Na5SnBi4 [P4/mmm]; r²SCAN+rVV10; bulk modulus 34 GPa
Cu2PSe3 [C2/m]; DFT-r2SCAN; bulk modulus 50 GPa
Sr2SiTe2Se2 [P21/m]; DFT-r2SCAN; bulk modulus 31 GPa
Mn2Fe(PO4)3 [Pm]; r²SCAN+U; bulk modulus 56 GPa
CaLa8Ir4 [C2/m]; DFT-r2SCAN; bulk modulus 35 GPa
Mg2Au5Al [Pbam]; DFT-r2SCAN; bulk modulus 116 GPa
Pd8TcSe15 [P1]; r²SCAN+rVV10; bulk modulus 47 GPa
delafossite CuFeO2 [R-3m]; r²SCAN+U; bulk modulus 159 GPa; vs experiment: bulk modulus 156 GPa (delafossite, powder, 3rd-order Birch-Murnaghan fit, high-pressure XRD)
CaCu [P21/m]; DFT-r2SCAN; bulk modulus 40 GPa
La2Ga6Al [P-3m1]; DFT-r2SCAN; bulk modulus 74 GPa
Al31NbO48 [R3]; DFT-r2SCAN; bulk modulus 252 GPa
Pd2Au5Zn [P4mm]; DFT-r2SCAN; bulk modulus 154 GPa
ScTi5N6 [C2/m]; DFT-r2SCAN; bulk modulus 281 GPa
Tm4Ir7Ge6 [Im-3m]; DFT-r2SCAN; bulk modulus 181 GPa
La2Pd4Al3 [Cmce]; DFT-r2SCAN; bulk modulus 101 GPa
ordered Nb2In0.5Al0.5C [P-6m2]; DFT-r2SCAN; bulk modulus 176 GPa
Rb3FeCl5 [I422]; r²SCAN+U+rVV10; bulk modulus 17 GPa
MoRu3 [P-6m2]; DFT (LDA); bulk modulus 341 GPa
Rb2KFeF6 [Fm-3m]; r²SCAN+U; bulk modulus 42 GPa
Mg3Au2In [Pmc21]; DFT-r2SCAN; bulk modulus 62 GPa
Ti5ZnGa3 [P63/mcm]; DFT-r2SCAN; bulk modulus 124 GPa
Bi2AsTe [R-3m]; r²SCAN+rVV10; bulk modulus 62 GPa
InSiS3 [R-3]; DFT-r2SCAN; bulk modulus 27 GPa
Y15VO16(O2)8 [Cm]; DFT-r2SCAN; bulk modulus 156 GPa
Zr3Fe4Ge4 [Immm]; DFT-r2SCAN; bulk modulus 140 GPa
SrRhSn4 [I4/mcm]; r²SCAN+rVV10; bulk modulus 56 GPa
SrIrO3 [Cmcm]; DFT-r2SCAN; bulk modulus 173 GPa; vs experiment: SrIrO3 (Pnma): bulk modulus 187.1 GPa
LiAg7Cd4Si4Te8Se8 [P1]; r²SCAN+rVV10; bulk modulus 44 GPa
La2Ga4O9 [Pbam]; r²SCAN+rVV10; bulk modulus 122 GPa
BaSrO2 [R-3m]; r²SCAN+rVV10; bulk modulus 87 GPa
LiCa3RuO6 [R-3c]; DFT-r2SCAN; bulk modulus 114 GPa
HfTi2Tc [Immm]; DFT-r2SCAN; bulk modulus 144 GPa